| crystal | symmetry | system | functional | remark | result | observed |
|---|---|---|---|---|---|---|
| 8H-SiC | P63mc | -1.6% uniaxial strain along [1-100] | PBE | - | average lateral strain 0.238 % | - |
| CuIn | R-3m, No. 166 | - | r²SCAN | - | DOS within ~0.2 eV of E_F 0.347 states/eV per atom; ⟨v_F⟩ 12.54 10⁵ m/s; energy difference ΔE with respect to the Imma phase 78.23 meV per atom | - |
| rokühnite (H4FeO2Cl2) | - | +1.5% biaxial strain in the (010) plane | PBEsol+U | - | net magnetization 0.44 μ_B/atom | unstrained H4FeO2Cl2 (C2/m): saturation moment per atom = 0.4722 μB (in a saturating field, 4 K, static-field magnetization) |
| LaPd2Ge2 | I4/mmm, No. 139 | at 2 GPa | PBE | - | DOS within ~0.2 eV of E_F 0.559 states/eV per atom | - |
| MgZnO2 | C2/m, No. 12 | on the lattice of MgMnO2 | LDA | - | calculated band-gap energy 2.09 eV | Mg0.5Zn0.5O (alloy): band gap = 4.5 eV (film) |
| Na3TaNb2O9 | P-3m1, No. 164 | +1% biaxial strain in the (0001) plane | HSE06@PBE | - | calculated lowest direct band-gap energy E_dir 3.808 eV | - |
| B1 PbSe | - | - | WC | - | bulk modulus B_0 55 GPa | bulk modulus = 47.9 GPa (rock salt, 298 K, high-pressure neutron powder diffraction) |
| W2TiVO8 | Pmmm, No. 47 | -1.5% biaxial strain in the (001) plane | PBE | doubtful | average volume per atom 10.6 Å^3/atom | - |
| SbGa2As3 | P3m1, No. 156 | - | PBEsol | without LO-TO splitting | top zone-centre optical mode 269 cm-1 | - |
| In3GaAl2N6 | Cm, No. 8 | -1% biaxial strain in the (100) plane | MACE-MPA-0 (machine-learned potential) | - | energy relative to the unstrained structure 2.058 meV per atom; mean in-plane stress (negative in compression) -2.489 GPa | - |
| Na2YAuCl6 | Fm-3m, No. 225 | - | optB88-vdW | - | average volume per atom 29.6 Å^3/atom | - |
| ErHf | P-6m2, No. 187 | - | PET-OMat-S (machine-learned potential) | without LO-TO splitting | top zone-centre optical mode 98 cm-1 | - |
| K2TaNbO6 | R3m, No. 160 | - | LDA | - | average volume per atom 12.4 Å^3/atom | - |
| IrCo2Cu2Al10 | P4mm, No. 99 | +3% biaxial strain in the (001) plane, other dimensions held | LDA | - | calculated band-gap energy 0.00 eV | - |
| Hf3SnO8 | P-4m2, No. 115 | at 4 GPa | PET-OMat-S (machine-learned potential) | - | average volume per atom 11.2 Å^3/atom | - |
| MgO | R-3m, No. 166 | - | r²SCAN | doubtful: it includes the strain energy of another functional's geometry | heat of formation -2.97 eV atom⁻¹ | MgO (Fm-3m): formation enthalpy = -601.7 kJ/mol (298 K, coarse-crystalline) |